wurtzite CuCl (P63mc), +1.6% uniaxial strain along [1-100]
functional: r²SCANh
calculated min. direct gap: 1.858 eV
experiment: unstrained CuCl (F-43m): band gap 3.4 eV (4 K)

Ba2LaNbO6 (C2/m)
functional: PBEsol
remark: doubtful
hole effective mass m$_h$* harmonically averaged over directions: 1.436 m₀

ordered Sn$_{0.5}$Si$_{0.5}$O$_2$ (P2$_1$, monoclinic)
functional: PBE
⟨d⟩ from the Sn site to its 4 NNs: 1.965 Å

Cd2Sb2O7 (C2/m)
functional: PET-MAD-S 1.6 (machine-learned potential)
bulk modulus B: 92 GPa

Pb2ZrTiO6 (P4/mmm), started as P4/mmm
functional: PBE
formation energy per atom: -2.34 eV/atom

magnesium telluride (P6$_4$22, hexagonal)
functional: PBE
remark: doubtful: it includes the strain energy of another functional's geometry
energy relative to wurtzite: 97.28 meV per atom

cesium tetraiodomercurate (P2$_1$, monoclinic)
functional: LDA
remark: doubtful
cell volume per atom: 44.2 Å³/atom
experiment: volume 50.80 Å³/atom (diffraction)

brownmillerite Sr$_2$In$_2$O$_5$
functional: TPSS
conduction-band effective mass: 0.30 m₀

copper(I) nitride (P6$_3$22, hexagonal), fixed Ni$_3$N cell
functional: PBE
mean nearest-neighbour (NN) spacing: 1.930 Å
⟨d⟩ from the Cu site to its 2 NNs: 1.930 Å

ordered AlSb$_{0.25}$As$_{0.75}$ (P-43m, cubic)
functional: GFN1-xTB (tight binding)
frequency of the lowest Γ-point optical mode (negative values denote imaginary frequencies): 10.64 cm^-1

BaPd$_2$CSe (P4mm, tetragonal)
functional: SCAN
density of states N(E) averaged over approximately E$_F$ ± 0.2 eV: 0.330 states/eV per atom

TaSiC$_2$ (R3m, rhombohedral)
functional: revTPSS
remark: doubtful: it includes the strain energy of another functional's geometry
formation energy per atom: 0.04 eV/atom

cubic SrZrO3 (Pm-3m), +2% biaxial strain in the (111) plane
functional: PBE
conduction-band effective mass: 0.51 m₀

CdZnSe2 (R3m), +2% biaxial strain in the (0001) plane
functional: HSE06@PBE
calculated min. direct gap: 1.580 eV
experiment: unstrained CdZnSe2 (alloy, F-43m): band gap 2.1 eV (experimental value quoted from Adachi's 2009 compilation)

Hg3SSeTe (P3m1, trigonal), ε_biax = +1.6% in the (0001) plane, all other strains zero
functional: Stillinger-Weber (force field)
elastic strain energy: 5.154 meV per atom
half-trace of the in-plane stress tensor (compression negative): 1.754 GPa

titanium orthosilicate (C2, monoclinic), +1% isotropic strain within the (001) plane
functional: PBEsol
elastic strain energy: 2.044 meV per atom
half-trace of the in-plane stress tensor (compression negative): 1.597 GPa

Ga$_4$B$_3$P$_7$ (Cm, monoclinic), uniaxial strain ∥ [001]: +3%, transverse dimensions constant
functional: PET-OMAD-S (machine-learned potential)
elastic strain energy: 9.935 meV per atom
uniaxial stress σ (positive in tension): 6.374 GPa

CoPt$_2$Ni$_3$Si$_6$ (P4mm, tetragonal), -1% isotropic strain within the (001) plane
functional: PBEsol
strain component in the direction normal to (001): 0.755 %

cadmium metastannate (Pnma, orthorhombic)
functional: mBJ
conduction-band effective mass: 0.28 m₀

CuAu-I-type GaAs$_{0.5}$Sb$_{0.5}$, +1% isotropic strain within the (001) plane
functional: PBEsol
frequency of the lowest Γ-point optical mode (negative values denote imaginary frequencies): 59.36 cm^-1

CuZnPb$_2$O$_6$ (R3, rhombohedral)
functional: r2SCAN
spin polarization ratio near the Fermi energy: -87.08 %

SrCaZr$_2$O$_6$ (Imm2, orthorhombic), at a pressure of 15 GPa
functional: LDA
cell volume per atom: 12.1 Å³/atom

Cu$_2$CdO$_4$ (R3m, rhombohedral)
functional: LDA
volumetric mass density: 6.604 g/cm3
mean nearest-neighbour (NN) spacing: 1.929 Å
cell length a: 5.881 Å
c: 15.29 Å
closest interatomic contact involving copper: 1.869 Å

ordered Hf$_{0.8}$Ti$_{0.2}$N (I4/mmm, tetragonal)
functional: PBEsol
volumetric mass density: 12.56 g/cm3
mean nearest-neighbour (NN) spacing: 2.187 Å
cell length a: 3.142 Å
c: 22.27 Å
⟨d⟩ from the Ti site to its 6 NNs: 2.211 Å

HfTiSe$_2$Te$_2$ (P3m1, trigonal), -1.5% isotropic strain within the (0001) plane
functional: rev-vdW-DF2
cell volume per atom: 26.0 Å³/atom

CdHgZn$_2$S$_4$ (Cm, monoclinic), -3% isotropic strain within the (100) plane
functional: Stillinger-Weber (force field)
cell volume per atom: 21.5 Å³/atom

ordered NiGe$_{0.5}$Si$_{0.5}$ (P2$_1$, monoclinic)
functional: PBE
density of states N(E) averaged over approximately E$_F$ ± 0.2 eV: 0.406 states/eV per atom

W$_2$Mo$_2$S$_5$Te$_3$ (Cm, monoclinic), +1.5% isotropic strain within the (010) plane
functional: PBE+D3(BJ)
longest Mo–X distance (X = first-shell neighbor): 2.735 Å
strain component in the direction normal to (010): -0.342 %

MoReSe4 (P-6m2), at 6 GPa
functional: rev-vdW-DF2
density of states N(E) averaged over approximately E$_F$ ± 0.2 eV: 0.493 states/eV per atom

rock-salt barium selenide, +1.5% isotropic strain within the (001) plane
functional: PBEsol
frequency of the lowest Γ-point optical mode (negative values denote imaginary frequencies): 94.80 cm^-1
⟨ε$_∞$⟩: 5.493
experiment: unstrained BaSe (rock-salt, Fm-3m): electronic permittivity 4.97

WC-type tungsten mononitride, -1.2% isotropic strain within the (0001) plane
functional: r2SCAN
cell volume per atom: 10.1 Å³/atom
experiment: unstrained WN (P-6m2): volume 10.23 Å³/atom (diffraction)

Hf$_2$ZrTiO$_8$ (P-42m, tetragonal), +2.4% isotropic strain within the (001) plane
functional: PBEsol
cell volume per atom: 10.9 Å³/atom